Computed values

crystal; space group; case; functional; result; experiment
NbPF; #65; -1.2% [010] uniaxial strain; PBEsol; "distance from Nb to its farthest first-shell neighbor 2.163 angstrom; mean lateral strain ε_lat 0.283 %"; -
CdHgTe2; P3m1; +1% biaxial strain in the (0001) plane; LDA; "energy difference ΔE with respect to the unstrained lattice 1.672 meV atom⁻¹; average in-plane normal stress (+ tensile, − compressive) 0.781 GPa"; -
Nb2TaK3O9; #38; +1.5% (100) biaxial strain; r2SCAN; CBM effective mass 0.56 m₀; -
Bi; P4/nmm; at 3 GPa; r2SCAN; average volume per atom 32.7 Å3/atom; Bi (R-3m) at ambient pressure: volume = 35.38 Å³/atom (diffraction)
Ni2Pt; #65; -; MEAM (force field); energy relative to the ordered I4/mmm structure -78.37 meV atom⁻¹; -
Li2ZrMoO6; R3; +3% shear strain between [11-20] and [0001]; PBE; "energy difference ΔE with respect to the unstrained lattice 1.570 meV atom⁻¹; shearing stress 1.540 GPa"; -
Al2Ga2AsP3; #42; -; PET-OMat-S (machine-learned potential); average volume per atom 21.5 Å3/atom; -
TaWCu6; P4/mmm; -; LDA; theoretical band gap E_g 0.00 eV; -
4H-Ge; P63/mmc; +1.5% biaxial strain in the (10-10) plane; Tersoff (force field); average volume per atom 23.2 Å3/atom; unstrained Ge (Fd-3m): volume = 22.63 Å³/atom (298 K, diffraction)
Si2CGe; P3m1; -2.4% uniaxial strain along [0001]; LDA; average volume per atom 14.4 Å3/atom; -
ZrSiN2O; Cc; -; PBEsol; CBM effective mass 2.18 m₀; -
MgN2; #139; -; PBEsol; "mean density of states in a window of roughly ±0.2 eV centred on E_F 0.509 states/eV per atom; average Fermi velocity 4.273 10⁵ m/s"; -
InLi2La; #225; pressurized to 2 GPa; RPBE+D3; average volume per atom 21.8 Å3/atom; -
Al4Hf8CN3; #164; +1.5% (0001) biaxial strain; SevenNet-l3i5 (machine-learned potential); "energy difference ΔE with respect to the unstrained lattice 5.334 meV atom⁻¹; average in-plane normal stress (+ tensile, − compressive) 3.492 GPa"; -
GeSnO4; P63mc; on the lattice of GeTiO4; HSEsol; theoretical direct band gap 5.022 eV; -
hexagonal GST124; -; applied [11-20]–[1-100] shear of +1.8%; PET-OMAD-S (machine-learned potential); "energy difference ΔE with respect to the unstrained lattice 0.486 meV atom⁻¹; shearing stress 0.292 GPa"; -